Task: estimate the hybrid DFT (HSE06) result for a Li4CaSb2(11-20) slab [R-3m, no. 166] (film thickness 9.3 Å).
Answer: calculated minimum direct band gap 1.596 eV

Q: What does hybrid DFT (HSE06) give for the (11-20) surface of RbGeO6I [P312] (10.1 Å film)?
A: The calculated minimum direct band gap is 2.951 eV.

Q: What does sX-LDA give for Ag2SiAs2 [I-42d, no. 122]?
A: The calculated minimum direct band gap is 0.521 eV.

Task: estimate the MS1 result for SrScAgSSe2 [Cmcm, no. 63].
Answer: calculated minimum direct band gap 1.734 eV

Q: What does hybrid DFT (HSE06) give for the (010) surface of FeAsSe [P21/c] (14.5 Å film)?
A: The calculated minimum direct band gap is 1.042 eV.
In the lab, bulk FeAsSe (arsenopyrite type, P21/c) shows a band gap of 0.6 eV (ceramic, thermal gap, from data at 600-900 K, resistivity versus temperature).

Task: estimate the hybrid DFT (HSE06) result for an InGa3AsSb3(11-20) slab [R3m, no. 160] (film thickness 10.8 Å).
Answer: calculated minimum direct band gap 1.058 eV

Q: What does HSE12s give for a pyrite-type PbO2(110) slab [Pa-3, no. 205] (film thickness 7.6 Å)?
A: The calculated minimum direct band gap is 1.036 eV.

Task: estimate the r²SCAN+D3(BJ) result for the (100) surface of GaAl2N3 [I-4m2] (4.7 Å film).
Answer: calculated minimum direct band gap 2.119 eV
In experiments on GaAl2N3 (alloy, P63mc), the band gap is 4.87 eV (film, optical transmittance and reflectance).